Calculated properties

Co2 Si1 (I4/mcm), double counting: fixed, bands: pbesol, kelvin: 600 by PBEsol+DMFT at 600 K with a fixed double counting, paramagnetic -> computed paramagnetic-phase band gap from dynamical mean-field theory 0.0 eV, m*/m_band (DMFT) 1.90, DMFT Sommerfeld coefficient per mole of formula units 27.0 mJ/(mol K²), maximum persistent local moment μ_loc (one Cartesian component, paramagnetic DMFT) 0.39 Bohr magnetons, highest DMFT-calculated instantaneous local moment along the quantization axis 1.42 Bohr magnetons [experimental value: Co2 Si1 (Pnma): band gap = 0 eV (metallic, no gap)]
MAB phase Mn2AlB2 (Cmmm), double counting: fixed, bands: r2scan, kelvin: 600 by r2SCAN+DMFT at 600 K with a fixed double counting, paramagnetic -> computed paramagnetic-phase band gap from dynamical mean-field theory 0.0 eV, long-lived local magnetic moment (DMFT) 0.45 Bohr magnetons, instantaneous on-site magnetic moment m_inst (DMFT) 1.87 Bohr magnetons [experimental value: Mn2AlB2 (Cmmm): band gap = 0 eV (metallic, no gap)]
Co1 Pd4 Zn3 (I4/mmm), double counting: fixed, bands: r2scan, kelvin: 600 by r2SCAN+DMFT at 600 K with a fixed double counting, paramagnetic -> computed paramagnetic-phase band gap from dynamical mean-field theory 0.0 eV, highest DMFT-calculated instantaneous local moment along the quantization axis 1.95 Bohr magnetons
As1 B4 Ba3 C4 Fe2 P1 (Aea2), double counting: fixed, bands: pbesol, kelvin: 600 by PBEsol+DMFT at 600 K with a fixed double counting, paramagnetic -> computed paramagnetic-phase band gap from dynamical mean-field theory 0.0 eV, m*/m_band (DMFT) 2.18, DMFT Sommerfeld coefficient per mole of formula units 21.5 mJ/(mol K²), maximum persistent local moment μ_loc (one Cartesian component, paramagnetic DMFT) 0.94 Bohr magnetons, highest DMFT-calculated instantaneous local moment along the quantization axis 2.04 Bohr magnetons
Cd1 Ni4 O14 Tl3 (R-3m), double counting: following, bands: r2scan, kelvin: 600 by r2SCAN+DMFT at 600 K, paramagnetic -> computed paramagnetic-phase band gap from dynamical mean-field theory 0.0 eV, m*/m_band (DMFT) 1.03, DMFT Sommerfeld coefficient per mole of formula units 43.4 mJ/(mol K²), maximum persistent local moment μ_loc (one Cartesian component, paramagnetic DMFT) 0.05 Bohr magnetons, highest DMFT-calculated instantaneous local moment along the quantization axis 1.20 Bohr magnetons
Cu1 Rh1 Sr1 (Imma) by PBEsol+DMFT at 600 K with a fixed double counting, paramagnetic -> computed paramagnetic-phase band gap from dynamical mean-field theory 0.0 eV, m*/m_band (DMFT) 1.13, DMFT Sommerfeld coefficient per mole of formula units 5.5 mJ/(mol K²), highest DMFT-calculated instantaneous local moment along the quantization axis 1.04 Bohr magnetons, maximum persistent local moment μ_loc (one Cartesian component, paramagnetic DMFT) 0.09 Bohr magnetons
Co1 O4 Zn3 (P3m1), double counting: following, kelvin: 600 by r2SCAN+DMFT at 600 K, paramagnetic -> computed paramagnetic-phase band gap from dynamical mean-field theory 2.6 eV, maximum persistent local moment μ_loc (one Cartesian component, paramagnetic DMFT) 2.85 Bohr magnetons, highest DMFT-calculated instantaneous local moment along the quantization axis 2.87 Bohr magnetons
Cr3Si-type V3Ni by PBEsol+DMFT at 600 K with a fixed double counting, paramagnetic -> computed paramagnetic-phase band gap from dynamical mean-field theory 0.0 eV, m*/m_band (DMFT) 1.34, DMFT Sommerfeld coefficient per mole of formula units 18.0 mJ/(mol K²), highest DMFT-calculated instantaneous local moment along the quantization axis 1.90 Bohr magnetons, maximum persistent local moment μ_loc (one Cartesian component, paramagnetic DMFT) 0.27 Bohr magnetons [experimental value: band gap = 0 eV (A15, a metal, no gap)]
LiMnPo2 (Pnnm), double counting: fixed, kelvin: 600 by PBEsol+DMFT at 600 K with a fixed double counting, paramagnetic -> computed paramagnetic-phase band gap from dynamical mean-field theory 0.0 eV, maximum persistent local moment μ_loc (one Cartesian component, paramagnetic DMFT) 3.80 Bohr magnetons, highest DMFT-calculated instantaneous local moment along the quantization axis 3.95 Bohr magnetons
Fe7 Hf2 Nb2 Rh1 (R3m), u: 6.3, double counting: fixed, bands: r2scan, kelvin: 600 by r2SCAN+DMFT at 600 K with U = 6.3 eV and a fixed double counting, paramagnetic -> computed paramagnetic-phase band gap from dynamical mean-field theory 0.0 eV, maximum persistent local moment μ_loc (one Cartesian component, paramagnetic DMFT) 0.83 Bohr magnetons, highest DMFT-calculated instantaneous local moment along the quantization axis 1.99 Bohr magnetons
Co1 Pd17 Si9 (Amm2), double counting: fixed, bands: pbesol, kelvin: 600 by PBEsol+DMFT at 600 K with a fixed double counting, paramagnetic -> computed paramagnetic-phase band gap from dynamical mean-field theory 0.0 eV, maximum persistent local moment μ_loc (one Cartesian component, paramagnetic DMFT) 1.66 Bohr magnetons, highest DMFT-calculated instantaneous local moment along the quantization axis 1.89 Bohr magnetons
Cu7 Mg1 O14 Rh6 (R-3), double counting: following, bands: pbesol, kelvin: 600 by PBEsol+DMFT at 600 K, paramagnetic -> computed paramagnetic-phase band gap from dynamical mean-field theory 0.0 eV, m*/m_band (DMFT) 1.01, DMFT Sommerfeld coefficient per mole of formula units 44.8 mJ/(mol K²), maximum persistent local moment μ_loc (one Cartesian component, paramagnetic DMFT) 0.02 Bohr magnetons, highest DMFT-calculated instantaneous local moment along the quantization axis 1.02 Bohr magnetons
Pd13 Te3 (Fd-3m) by r2SCAN+DMFT at 600 K with a fixed double counting, paramagnetic -> computed paramagnetic-phase band gap from dynamical mean-field theory 0.0 eV, m*/m_band (DMFT) 1.05, highest DMFT-calculated instantaneous local moment along the quantization axis 0.65 Bohr magnetons, maximum persistent local moment μ_loc (one Cartesian component, paramagnetic DMFT) 0.03 Bohr magnetons
MoMn2C (Pnma), j: 0.95, double counting: fixed, bands: r2scan, kelvin: 600 by r2SCAN+DMFT at 600 K with J = 0.95 eV and a fixed double counting, paramagnetic -> computed paramagnetic-phase band gap from dynamical mean-field theory 0.0 eV, maximum persistent local moment μ_loc (one Cartesian component, paramagnetic DMFT) 1.18 Bohr magnetons, highest DMFT-calculated instantaneous local moment along the quantization axis 2.42 Bohr magnetons
Mn1 P4 Si2 (Cm), double counting: fixed, bands: pbesol, kelvin: 600 by PBEsol+DMFT at 600 K with a fixed double counting, paramagnetic -> computed paramagnetic-phase band gap from dynamical mean-field theory 0.0 eV, m*/m_band (DMFT) 2.03, DMFT Sommerfeld coefficient per mole of formula units 30.4 mJ/(mol K²), maximum persistent local moment μ_loc (one Cartesian component, paramagnetic DMFT) 0.98 Bohr magnetons, highest DMFT-calculated instantaneous local moment along the quantization axis 2.00 Bohr magnetons
Fe4 Ge2 Si4 Y3 (Cmmm), double counting: fixed, bands: r2scan, kelvin: 600 by r2SCAN+DMFT at 600 K with a fixed double counting, paramagnetic -> computed paramagnetic-phase band gap from dynamical mean-field theory 0.0 eV, m*/m_band (DMFT) 1.50, DMFT Sommerfeld coefficient per mole of formula units 42.5 mJ/(mol K²), maximum persistent local moment μ_loc (one Cartesian component, paramagnetic DMFT) 0.50 Bohr magnetons, highest DMFT-calculated instantaneous local moment along the quantization axis 1.74 Bohr magnetons